DFT results

According to DFT-r2SCAN, tetragonal Cs$_2$CrCl$_6$ in #139 (remark: the magnetic order is undecided) has a largest atomic moment of 1.96 μB, a magnetisation of 0.00 T and a lead of parallel spins over the best other order of 0.0 meV per magnetic atom.
According to r2SCAN+rVV10, orthorhombic MnAlSi in #43 has a largest atomic moment of 1.63 μB, a magnetisation of 0.00 T and a lead of parallel spins over the best other order of -253 meV per magnetic atom.
According to r2SCAN+rVV10, monoclinic Mn$_3$Br$_8$ in #12 (remark: the magnetic order is undecided) has a largest atomic moment of 4.37 μB, a magnetisation of 0.13 T and a lead of parallel spins over the best other order of -2 meV per magnetic atom.
At the DFT-r2SCAN level, orthorhombic HfMn$_2$B$_4$ in #71 shows a largest atomic moment of 2.45 μB, a magnetisation of 0.87 T, a size of the spin polarisation at Fermi level of 6 % and a lead of parallel spins over the best other order of 16 meV per magnetic atom.
According to DFT-r2SCAN, tetragonal MnCu$_2$P$_2$ in #115 (remark: the magnetic order is undecided) has a largest atomic moment of 3.35 μB, a magnetisation of 0.00 T, a size of the spin polarisation at Fermi level of 0.0 % and a lead of parallel spins over the best other order of -1 meV per magnetic atom.
At the r2SCAN+rVV10 level, PbEuCl4 in P4/mmm (remark: the magnetic order is undecided) shows a largest atomic moment of 6.89 μB, a magnetisation of 0.49 T, a size of the spin polarisation at Fermi level of 80 % and a lead of parallel spins over the best other order of 0.0 meV per magnetic atom.
Experiment gives Ni(OH)2 (beta, brucite type, P-3m1) an ordered moment of 2 μB (powder, for Ni, neutron diffraction). At the DFT-r2SCAN level, monoclinic nickel hydroxide (Ni(OH)$_2$) in #8 shows a largest atomic moment of 1.63 μB, a magnetisation of 0.00 T and a lead of parallel spins over the best other order of -31 meV per magnetic atom.
At the DFT-r2SCAN level, Pa3In4 in P4/mbm (remark: the magnetic order is undecided) shows a largest atomic moment of 0.53 μB, a magnetisation of 0.13 T, a size of the spin polarisation at Fermi level of 15 % and a lead of parallel spins over the best other order of 0.9 meV per magnetic atom.
Measurements on MnRhAs (P-62m) find an ordered moment of 3.55 μB (for Mn, roughly, at 6 K, by neutron diffraction). At the DFT-r2SCAN level, hexagonal MnRhAs in #189 shows a largest atomic moment of 3.94 μB, a magnetisation of 0.00 T, a size of the spin polarisation at Fermi level of 0.0 % and a lead of parallel spins over the best other order of -15 meV per magnetic atom.
At the r2SCAN+rVV10 level, Co₂ZnB₂ in Cmmm, #65 shows a largest atomic moment of 0.83 μB, a magnetisation of 0.00 T, a size of the spin polarisation at Fermi level of 0.0 % and a lead of parallel spins over the best other order of -21.6 meV per magnetic atom.
According to DFT-PBEsol, orthorhombic Li$_3$Ca$_4$OsN$_4$ in #65 has a largest atomic moment of 0.09 μB, a magnetisation of 0.02 T, a size of the spin polarisation at Fermi level of 43 % and a lead of parallel spins over the best other order of 6 meV per magnetic atom.
At the DFT-r2SCAN level, MoMnGaC in P63mc shows a largest atomic moment of 2.31 μB, a magnetisation of 0.49 T, a size of the spin polarisation at Fermi level of 57 % and a lead of parallel spins over the best other order of 6 meV per magnetic atom.
At the DFT-r2SCAN level, BaNiH3 in Pm-3m shows a largest atomic moment of 0.49 μB, a magnetisation of 0.00 T, a size of the spin polarisation at Fermi level of 0.0 % and a lead of parallel spins over the best other order of -20 meV per magnetic atom.
At the DFT-r2SCAN level, tetragonal Rb$_2$CuF$_6$ in #139 shows a largest atomic moment of 0.52 μB.
At the DFT-r2SCAN level, HfCoSi in Pnma shows a largest atomic moment of 0.80 μB, a magnetisation of 0.22 T, a size of the spin polarisation at Fermi level of 16 % and a lead of parallel spins over the best other order of 17 meV per magnetic atom.
At the r2SCAN+rVV10 level, 1T-LiTiS2 in P-3m1 (remark: the magnetic order is undecided) shows a largest atomic moment of 0.62 μB, a magnetisation of 0.15 T and a lead of parallel spins over the best other order of 2 meV per magnetic atom.
Experiment gives MnTe (NiAs type, P63/mmc) an ordered moment of 5 μB (for Mn). According to r2SCAN+rVV10, cubic manganese telluride (MnTe) in #216 has a largest atomic moment of 4.34 μB, a magnetisation of 0.00 T and a lead of parallel spins over the best other order of -110 meV per magnetic atom.
At the r2SCAN+rVV10 level, InCr3S6 in C2/m shows a largest atomic moment of 2.79 μB, a magnetisation of 0.00 T and a lead of parallel spins over the best other order of -4.5 meV per magnetic atom.
When NiAs2O6 (P-31m) is measured, the ordered moment is 2.11 μB (for Ni). At the r2SCAN+U level, trigonal NiAs$_2$O$_6$ in #162 shows a largest atomic moment of 1.75 μB, a magnetisation of 0.00 T and a lead of parallel spins over the best other order of -6 meV per magnetic atom.
According to DFT-r2SCAN, trigonal Li$_6$BaZn$_2$ in #164 has a largest atomic moment of 0.10 μB, a size of the spin polarisation at Fermi level of 1 % and a lead of parallel spins over the best other order of 36 meV per magnetic atom.
At the DFT-r2SCAN level, tetragonal LuTc$_2$Si$_2$ in #139 (remark: the magnetic order is undecided) shows a largest atomic moment of 0.21 μB, a magnetisation of 0.07 T, a size of the spin polarisation at Fermi level of 29 % and a lead of parallel spins over the best other order of 1 meV per magnetic atom.
At the r2SCAN+rVV10 level, orthorhombic nickel chromate (NiCrO$_4$) in #63 shows a largest atomic moment of 1.56 μB, a magnetisation of 0.00 T and a lead of parallel spins over the best other order of -16 meV per magnetic atom.
According to r2SCAN+U+rVV10, orthorhombic chromium oxybromide (CrOBr) in #59 (remark: the magnetic order is undecided) has a largest atomic moment of 2.47 μB, a magnetisation of 0.67 T and a lead of parallel spins over the best other order of 0.0 meV per magnetic atom.
According to DFT-r2SCAN, Ba2MgGa3 in P6/mmm has a largest atomic moment of 0.10 μB, a magnetisation of 0.04 T and a size of the spin polarisation at Fermi level of 22 %.